Computed values

AlIn<sub>2</sub>BN<sub>4</sub> (space group #8) by PBE -> volume 11.8 Å³ per atom
Pt3S2Se4 (space group P3m1) by rev-vdW-DF2 (remark: doubtful) -> density of states within about 0.2 eV of the Fermi level 0.178 states/eV per atom
Al<sub>2</sub>GaIn<sub>2</sub>As<sub>5</sub> (space group #160), -2% biaxial strain in the (11-20) plane by PBE+D3(BJ) -> energy relative to the unstrained cell 8.156 meV/atom, mean in-plane stress, positive in tension -2.631 GPa
TiZrHf<sub>2</sub>S<sub>8</sub> (space group #10), +3% uniaxial strain along [010] by PET-OMat-S+D3(BJ) (machine-learned potential) -> energy relative to the unstrained cell 7.204 meV/atom, uniaxial stress, positive in tension 3.643 GPa
SnReS<sub>2</sub>Te<sub>2</sub> (space group #44), +1% biaxial strain in the (100) plane by r2SCAN -> longest distance from Te to its first shell of neighbours 3.106 Å, strain normal to the (100) plane -0.314 %
NaRbH<sub>2</sub>O<sub>2</sub> (space group #6) by GW (G0W0@PBE) -> calculated band gap 5.27 eV
CuAu-I ordered GaInAs<sub>2</sub> (space group #115), -0.75% biaxial strain in the (001) plane by vdW-DF-C09 -> energy relative to the unstrained cell 0.766 meV/atom, mean in-plane stress, positive in tension -0.638 GPa
Ga<sub>3</sub>In<sub>5</sub>Te<sub>8</sub> (space group #5), +1.6% biaxial strain in the (100) plane by HSE06@PBE -> calculated smallest direct gap 0.874 eV
wurtzite CdTe (space group #186) by PBEsol -> lowest optical phonon at the zone centre (negative if imaginary) 27.66 cm⁻¹
AlNb<sub>2</sub>C MAX phase by PET-OMat-S (machine-learned potential) -> bulk modulus 161 GPa [experiment: bulk modulus 209 GPa (diamond-anvil cell X-ray diffraction)]
SiGe (space group #187), -1.5% biaxial strain in the (10-10) plane by GFN1-xTB (tight binding) (remark: without LO-TO splitting) -> top optical phonon 401 cm⁻¹ [experiment: Si0.5Ge0.5 (diamond-type random alloy, Fd-3m): highest zone-centre phonon 490 cm⁻¹ (film, 300 K, Raman scattering)]
monoclinic dirubidium molybdate, +0.75% uniaxial strain along [100] by PBEsol0 -> calculated smallest direct gap 6.795 eV
Sb2S3, sheet by TPSS -> electron affinity 4.07 eV
CsMoO3 (space group Pm-3m) by PBE -> volume 13.6 Å³ per atom
CaCl2-type CaBr<sub>2</sub> by PBE+D3(BJ) -> calculated band gap 4.54 eV
SnLiCsN<sub>2</sub> (space group #115), -0.5% biaxial strain in the (001) plane by PBEsol (remark: doubtful) -> hole mass (harmonic mean over directions) 1.534 m_e
AlTiSc<sub>2</sub>O<sub>6</sub> (space group #123) by PBE -> density 4.088 g/cm³, mean distance to the nearest neighbour 1.979 Å, lattice constant a 3.760 Å, lattice constant c 7.491 Å, mean distance from the Sc site to its 12 nearest neighbours 2.661 Å
WCr3N4 (space group P-6m2) by MACE-MPA-0 (machine-learned potential) -> lowest optical phonon at the zone centre (negative if imaginary) 102.2 cm⁻¹
NiAs-type TiSb (space group #194), +1% uniaxial strain along [0001] by PBEsol -> volume 21.3 Å³ per atom [experiment: unstrained TiSb (P63/mmc): volume 22.91 Å³/atom (diffraction)]
TiNb3Al2C2 (space group P-3m1), -1% biaxial strain in the (0001) plane by PET-OMAD-S (machine-learned potential) -> volume 13.9 Å³ per atom
CrMoSi<sub>2</sub> (space group #4), -0.8% biaxial strain in the (100) plane by CHGNet 0.3.0 (machine-learned potential) -> volume 13.4 Å³ per atom
Tl<sub>2</sub>As<sub>2</sub>SnS<sub>6</sub> (space group #147) by PBE -> lattice constant a 6.765 Å, lattice constant c 7.501 Å, density 4.858 g/cm³, mean distance to the nearest neighbour 2.480 Å [experiment: a = 6.68, c = 7.164 Å, density 5.24 g/cm³ (erniggliite, X-ray density)]
ZnCo<sub>3</sub>F<sub>8</sub> (space group #10) by PET-OMat-S (machine-learned potential) -> volume 12.1 Å³ per atom
tetragonal Dy-Fe-Ga compound Dy2FeGa8 (space group #123) by PBE -> energy of formation -0.45 eV per atom